Sc3InN4 in Pmm2, orthorhombic, +3% isotropic strain within the (001) plane
functional: MACE-MPA-0+D3(BJ) (machine-learned potential)
volume: 13.8 Å³ per atom

Na3AgO2 in R-3m, rhombohedral
functional: AM05
volume: 19.8 Å³ per atom
lab value: Na3AgO2 (Ibam): volume 14.74 Å³/atom (diffraction)